Computed values

Task: estimate the r2SCAN result for SrLuS2 (space group #166).
Answer: mean atomic volume 22.7 A^3/atom

Q: What does r2SCAN give for BaCa(CO3)2 (space group #155)?
A: The mean atomic volume is 14.1 A^3/atom.
When BaCa(CO3)2 (P21) is measured, the volume is 13.45 Å³/atom (diffraction).